Calculated properties

| compound | space group | case | measured | method | remark | result |
|---|---|---|---|---|---|---|
| Y-Sc-Rh compound YSc2Rh3 | P4/mmm, No. 123 | gold dopant on a rhodium site (13-fold site), substitution level 1/12 | - | r²SCAN | - | length of lattice vector a 3.256 Å; cell length c 10.12 Å; mean dopant–neighbour distance over the 13 closest atoms 3.040 Å; atomic volume change ΔΩ/Ω0 1.399 % |
| KPO2H2 | C2/c, No. 15 | arsenic dopant on a phosphorus site, substitution level 1/4 | - | HSE | - | length of lattice vector a 7.410 Å; cell length b 7.493 Å; cell length c 7.257 Å; mean dopant–neighbour distance over the 4 closest atoms 1.588 Å; atomic volume change ΔΩ/Ω0 0.962 % |
| Ti-Ta-W compound Ti3TaW4 | Cmm2, No. 35 | - | - | r²SCAN | - | length of lattice vector a 3.187 Å; cell length b 4.535 Å; cell length c 18.03 Å; calculated density 13.51 g/cm^3; mean nearest-neighbour (NN) spacing 2.729 Å; shortest interatomic distance d_min 2.702 Å |
| Sr4Sb2N | I4/mmm, No. 139 | - | - | r²SCAN | - | length of lattice vector a 5.078 Å; cell length c 17.05 Å; calculated density 4.594 g/cm^3; mean nearest-neighbour (NN) spacing 2.849 Å; shortest interatomic distance d_min 2.539 Å |
| Pt5S4Se5Te | P3m1, No. 156 | indium dopant on a platinum site (site 3 of 5), substitution level 1/15 | - | r²SCAN+D3(BJ) | - | length of lattice vector a 3.699 Å; cell length c 25.82 Å; mean dopant–neighbour distance over the 6 closest atoms 2.684 Å; atomic volume change ΔΩ/Ω0 -0.047 % |
| Ag2ZnSnS4 (silver zinc tin sulfide) | I-42m, No. 121 | platinum dopant on a silver site, substitution level 1/8 | - | r²SCAN | - | length of lattice vector a 5.480 Å; cell length c 12.08 Å; mean dopant–neighbour distance over the 4 closest atoms 2.372 Å; atomic volume change ΔΩ/Ω0 -1.102 % |
| Ru2B3 (ruthenium boride) | P6_3/mmc, No. 194 | nitrogen dopant on a boron site (6-fold site), substitution level 1/24 | - | r²SCAN | - | length of lattice vector a 2.920 Å; cell length c 12.68 Å; mean dopant–neighbour distance over the 6 closest atoms 2.162 Å; atomic volume change ΔΩ/Ω0 0.082 % |
| Ta-Ni compound Ta6Ni7 | R-3m, No. 166 | - | - | r²SCAN | - | length of lattice vector a 4.828 Å; cell length c 26.28 Å; calculated density 14.05 g/cm^3; mean nearest-neighbour (NN) spacing 2.526 Å; shortest interatomic distance d_min 2.406 Å |
| K2NiBr5 (potassium nickel bromide) | P4/mmm, No. 123 | - | - | r²SCAN | - | length of lattice vector a 7.126 Å; cell length c 5.029 Å |
| Sn3CuO4 (tin copper oxide) | Amm2, No. 38 | - | - | r²SCAN+rVV10 | - | length of lattice vector a 3.905 Å; cell length b 7.273 Å; cell length c 9.545 Å; calculated density 5.925 g/cm^3; mean nearest-neighbour (NN) spacing 2.052 Å; mean interlayer distance 4.773 Å |
| InGaAl2S6 | R3 | Cd substituting for Al (site 1 of 2), 1 in 6 | - | r²SCAN | - | length of lattice vector a 6.241 Å; cell length c 16.98 Å; mean dopant–neighbour distance over the 6 closest atoms 2.658 Å; atomic volume change ΔΩ/Ω0 2.699 % |
| Sr2RhNi3Sb4 (strontium rhodium nickel antimonide) | C222, No. 21 | cobalt dopant on a nickel site (4-fold site), substitution level 1/9 | - | r²SCAN | doubtful: the k-mesh, or the interpolation on it, may be too coarse | length of lattice vector a 6.388 Å; cell length b 6.435 Å |
| ZrPbO4 (zirconium lead oxide) | I4_1md, No. 109 | - | - | HSE | - | length of lattice vector a 6.921 Å; cell length c 6.667 Å; calculated density 7.538 g/cm^3; mean nearest-neighbour (NN) spacing 2.109 Å; shortest interatomic distance d_min 2.095 Å |
| Mo-Cr compound MoCr8 | - | (101)-oriented film, thickness ≈ 8 Å, indexed as {310} in the underlying cubic cell | - | GGA-PBEsol | - | length of lattice vector a 8.570 Å; cell length b 9.034 Å; mean nearest-neighbour (NN) spacing 2.301 Å; thickness d from the bottommost to the topmost atom 6.873 Å |
| NbRh5 | Cmmm | - | - | r²SCAN | - | length of lattice vector a 3.850 Å; cell length b 11.51 Å; cell length c 3.862 Å; calculated density 11.79 g/cm^3; mean nearest-neighbour (NN) spacing 2.689 Å; shortest interatomic distance d_min 2.686 Å |
| Sr4MoO6 (strontium molybdenum oxide) | R-3c, No. 167 | indium dopant on a strontium site (6-fold site), substitution level 1/16 | - | r²SCAN | - | length of lattice vector a 9.818 Å; cell length c 11.83 Å; mean dopant–neighbour distance over the 6 closest atoms 2.250 Å; atomic volume change ΔΩ/Ω0 -0.941 % |
| Ag2CuSnS4 (silver copper tin sulfide) | I-4, No. 82 | - | - | r²SCAN | - | length of lattice vector a 5.707 Å; cell length c 10.89 Å |
| CaAu2In | Fm-3m | Cd substituting for Au, 1 in 16 | - | r²SCAN | - | length of lattice vector a 7.007 Å; mean dopant–neighbour distance over the 8 closest atoms 3.114 Å; atomic volume change ΔΩ/Ω0 0.898 % |
| Zr-Fe-Co compound Zr4FeCo | I422, No. 97 | molybdenum dopant on a zirconium site, substitution level 1/16 | - | r²SCAN | - | length of lattice vector a 6.233 Å; cell length c 5.609 Å; mean dopant–neighbour distance over the 4 closest atoms 2.579 Å; atomic volume change ΔΩ/Ω0 -1.938 % |
| Ga4PAs3 | Pm, No. 6 | germanium dopant on an arsenic site (site 5 of 6), substitution level 1/12 | - | r²SCAN | - | length of lattice vector a 6.864 Å; cell length b 3.959 Å; cell length c 13.22 Å; mean dopant–neighbour distance over the 4 closest atoms 2.417 Å; atomic volume change ΔΩ/Ω0 0.108 % |
| PdTe2 | Pa-3 | - | - | r²SCAN | - | length of lattice vector a 6.653 Å |
| Ti2Se3 (titanium selenide) | P2_1/m, No. 11 | - | - | r²SCAN | - | length of lattice vector a 6.496 Å; cell length b 3.608 Å; cell length c 9.085 Å |
| Rb4IrO4 (rubidium iridium oxide) | C2/m, No. 12 | - | - | r²SCAN | - | length of lattice vector a 9.689 Å; cell length b 6.519 Å; cell length c 6.379 Å |
| CsReF6 | R-3 | - | a = 7.853, c = 8.14 Å (diffraction) | GGA-PBEsol | - | length of lattice vector a 8.045 Å; cell length c 8.049 Å; calculated density 4.782 g/cm^3; mean nearest-neighbour (NN) spacing 2.046 Å; shortest interatomic distance d_min 1.893 Å |
| VMoSb4 (vanadium molybdenum antimonide) | Cm, No. 8 | bismuth dopant on an antimony site (next to 2 Mo, 3 Sb and 1 V), substitution level 1/24 | - | r²SCAN | - | length of lattice vector a 10.07 Å; cell length b 3.632 Å; cell length c 8.116 Å; mean dopant–neighbour distance over the 6 closest atoms 2.904 Å; atomic volume change ΔΩ/Ω0 0.603 % |
| chalcopyrite CdSnAs2 | - | indium dopant on a cadmium site, with 12.5% indium | - | GGA-PBEsol | - | length of lattice vector a 6.175 Å; cell length c 11.86 Å; mean dopant–neighbour distance over the 4 closest atoms 2.669 Å; atomic volume change ΔΩ/Ω0 1.135 % |
| Sc-Pt-Cu-Ga compound Sc4PtCu2Ga | R-3m, No. 166 | tungsten dopant on a scandium site (14-fold site), substitution level 1/16 | - | r²SCAN | - | length of lattice vector a 4.598 Å; cell length c 22.78 Å; mean dopant–neighbour distance over the 14 closest atoms 2.955 Å; atomic volume change ΔΩ/Ω0 -1.146 % |
| YPd5Al2 | Fmmm | Sn substituting for Al, 1 in 8 | - | r²SCAN | doubtful: a label or description may not fit the structure that was computed | length of lattice vector a 5.861 Å; cell length b 5.865 Å |
| Nb3Bi | Pm-3n | Cd substituting for Bi, 1 in 8 | - | r²SCAN | - | length of lattice vector a 5.347 Å; mean dopant–neighbour distance over the 12 closest atoms 2.972 Å; atomic volume change ΔΩ/Ω0 -0.266 % |
| Au-Ag-Sn compound Au5Ag5Sn2 | C2/m, No. 12 | - | - | r²SCAN | - | length of lattice vector a 12.93 Å; cell length b 4.141 Å; cell length c 9.321 Å |
| Ca-Rh-Pd compound Ca4RhPd3 | P4/mmm, No. 123 | - | - | r²SCAN | - | length of lattice vector a 4.903 Å; cell length c 6.967 Å |
| MgCu2SiS4 | Pmn2_1, No. 31 | silver dopant on a copper site, with 25% silver | - | HSE | - | length of lattice vector a 7.609 Å; cell length b 6.583 Å; cell length c 6.278 Å; mean dopant–neighbour distance over the 4 closest atoms 2.524 Å; atomic volume change ΔΩ/Ω0 3.599 % |